Compound	Symmetry	System	Method	Remark	Result	measured
HBO2	Cmc21	-	HSE06 hybrid DFT	-	computed lowest direct bandgap 9.77 eV	-
O13 Pb3 Si3 Th2	#173	-	r2SCAN meta-GGA	-	computed lowest direct bandgap 3.73 eV	-
half-Heusler LiMgSb	#216	-	r²SCANh	-	computed lowest direct bandgap 2.85 eV; ρ_calc 3.50 g cm⁻³; ΔE vs. competing phases -85 meV atom⁻¹	-
B2 Li2 S5	#63	-	HSE06 hybrid DFT	-	computed lowest direct bandgap 3.50 eV	-
Ga1 Se1 Si1	#166	-	HSE06 hybrid DFT	-	computed lowest direct bandgap 1.57 eV	-
Al1 Cu1 O5 P1	#12	-	r2SCAN meta-GGA	-	computed lowest direct bandgap 1.64 eV	-
Cu1 Lu2 O6 Ru1	#14	-	HSE06 hybrid DFT	-	computed lowest direct bandgap 2.22 eV; ρ_calc 9.01 g cm⁻³	-
Na5 Ni1 S4	#121	-	HSE06 hybrid DFT	-	computed lowest direct bandgap 1.80 eV	-
Mo1 Nb1 O8 V1	#1	-	r2SCAN meta-GGA	-	computed lowest direct bandgap 2.27 eV	-
H3 O3 Pb1	#1	-	r2SCAN meta-GGA	-	computed lowest direct bandgap 2.56 eV	-
GeSbSe2I	C2/m	-	HSE06 hybrid DFT	-	computed lowest direct bandgap 1.17 eV	-
Br1 Cl1 Sr1	#156	-	HSE06+D3	-	computed lowest direct bandgap 5.91 eV; ρ_calc 3.45 g cm⁻³; ΔE vs. competing phases 121 meV atom⁻¹	-
perovskite AgMgF3	-	-	HSE06 hybrid DFT	-	computed lowest direct bandgap 4.90 eV; ρ_calc 5.11 g cm⁻³; ΔE vs. competing phases 12 meV atom⁻¹	-
Cs2MgGeS4	C2	-	DFT (PBE)	-	computed lowest direct bandgap 2.68 eV	-
Br1 F7 Si2	#1	-	HSE06 hybrid DFT	-	computed lowest direct bandgap 6.74 eV	-
Hf1 Ru2 Si1	#139	spin polarisation off	DFT (PBE)	-	computed lowest direct bandgap 0.30 eV	-
Fe3O4	C2/m	-	HSE06 hybrid DFT	-	computed lowest direct bandgap 0.32 eV; ρ_calc 5.13 g cm⁻³	Fe3O4 (Fd-3m): density = 5.18 g/cm³ (298 K)
Al1 F4 Tl1	#140	-	HSE06 hybrid DFT	-	computed lowest direct bandgap 5.39 eV	-
HfZr3Ir4Sb4	P-43m	-	HSE06 hybrid DFT	-	computed lowest direct bandgap 2.03 eV	-
Tl4OF2	I-42d	-	HSE06 hybrid DFT	-	computed lowest direct bandgap 1.97 eV	-
Br5 K1 Pb2	#140	-	HSE06 hybrid DFT	-	computed lowest direct bandgap 3.85 eV	Br5 K1 Pb2 (monoclinic, P21/c): band gap = 4.12 eV
ordered ZnTe0.6S0.4	#119	-	r²SCAN+rVV10	-	computed lowest direct bandgap 1.45 eV	-
In2 Te3	#58	-	HSE06 hybrid DFT	-	computed lowest direct bandgap 1.13 eV	In2 Te3 (F-43m): smallest direct gap = 1.14 eV (298 K)
Ag1 Er1 Te2	#156	-	r²SCAN+rVV10	4f levels left out	computed lowest direct bandgap 2.06 eV	-
PbCdMo2O8	I-4	-	r²SCANh	-	computed lowest direct bandgap 3.92 eV; ρ_calc 6.51 g cm⁻³; ΔE vs. competing phases 20 meV atom⁻¹	-
N4 Si3	#10	-	HSE06 hybrid DFT	-	computed lowest direct bandgap 5.03 eV	N4 Si3 (cubic spinel, Fd-3m): band gap = 4.8 eV (powder, soft X-ray absorption and emission spectroscopy)
Cs1 I3 K1	#139	-	HSE06 hybrid DFT	-	computed lowest direct bandgap 2.37 eV	-
Rb2TlInH4	C2/m	-	r2SCAN meta-GGA	-	computed lowest direct bandgap 0.69 eV; bandgap calculated with spin–orbit coupling (SOC) 0.69 eV	-
Ba1 F2	#186	-	DFT (PBE)	-	computed lowest direct bandgap 6.41 eV	Ba1 F2 (Fm-3m): smallest direct gap = 11.0 eV (far-UV reflectance)
F3 Si1	#12	-	r²SCAN+D4	-	computed lowest direct bandgap 7.43 eV	-
Ba1 Co1 Ge2 O6	#87	-	r²SCAN+U	-	computed lowest direct bandgap 2.41 eV	-
Cl1 Cr1 S1	#74	-	HSE06 hybrid DFT	-	computed lowest direct bandgap 1.14 eV	-